Simulation summary

crystal & symmetry & case & measured & method & remark & formation energy [eV/atom] \\
\hline
rocksalt scandium nitride & Fm$\bar{3}$m & - & formation enthalpy -284.5 kJ/mol (single crystal, 298 K) & LAK & doubtful: it includes the strain energy of another functional's geometry & -2.11 \\
PdPt3S4 & Fmmm & - & - & MACE-MPA-0 (machine-learned potential) & - & -0.43 \\
Sc$_2$Ga$_2$YN$_5$ & I$\bar{4}$m2 & - & - & r²SCAN+SOC & doubtful: it includes the strain energy of another functional's geometry & -1.26 \\
Ti$_2$NbN$_3$ & P$\bar{3}$m1 & - & - & LDA & doubtful: it includes the strain energy of another functional's geometry & -2.16 \\
KScBr4 & Cmmm & - & - & MACE-MPA-0 (machine-learned potential) & - & -1.86 \\
Ba$_2$ZrRuO$_6$ & Fm$\bar{3}$m & - & - & PBE & doubtful: it includes the strain energy of another functional's geometry & -2.53 \\
Pt2GeSi & Pmc21 & - & - & PET-OMAD-S (machine-learned potential) & - & -0.61 \\
BiInSb$_4$Te$_9$ & Cm & 2D sheet, thickness 1 layer & - & PET-MAD-S 1.6+D3(BJ) (machine-learned potential) & - & -0.15 \\
RuCuAl4 & I422 & - & - & PBEsol & doubtful: it includes the strain energy of another functional's geometry & -0.31 \\
ScGe$_2$SbSe$_5$ & P3m1 & - & - & LDA & doubtful: it includes the strain energy of another functional's geometry & -0.63 \\
bismuth telluride & R$\bar{3}$m & 2D sheet, thickness 1 layer & - & r²SCAN+D4 & - & -0.22 \\
double perovskite barium zinc tungstate & - & - & - & PBEsol & - & -2.57 \\
In3GaPAs3 & Pm & - & - & RPBE+D3 & doubtful: it includes the strain energy of another functional's geometry & -0.28 \\
CuSn$_4$ & Ccce & - & - & r²SCAN+SOC & doubtful: it includes the strain energy of another functional's geometry & 0.14 \\
Ge4S2SeTe & Cm & - & - & PET-OMat-S (machine-learned potential) & doubtful: it relaxed to a cell whose proportions differ from the given one's by over 8% & -0.17 \\
Ga5P2As3 & R3m & - & - & PBEsol & - & -0.34 \\
GeSi$_4$C & Imm2 & - & - & revPBE & doubtful: it includes the strain energy of another functional's geometry & 0.32 \\
Ta2AsPO10 & C2 & - & - & PBEsol & - & -2.37 \\
epsilon-iron monosilicide & P2$_1$3 & - & formation enthalpy -78.5 kJ/mol, or -0.407 eV per atom (at 298 K, by metal solution calorimetry) & LAK & doubtful: it includes the strain energy of another functional's geometry & 0.04 \\
TaSnSe$_4$ & P2/m & 2D sheet, thickness 1 layer & - & LDA & doubtful: it includes the strain energy of another functional's geometry & -0.46 \\
GeBiSbTe4 & R3m & - & - & rev-vdW-DF2 & - & -0.14 \\
Sc2Sb2SeTe5 & Cm & - & - & PBE & doubtful: it includes the strain energy of another functional's geometry & -0.56 \\
AlB$_3$Sb$_2$As$_2$ & Pm & - & - & MACE-MPA-0 (machine-learned potential) & - & 0.27 \\
Hf$_5$C$_2$N$_3$ & R$\bar{3}$m & - & - & PBE & - & -1.51 \\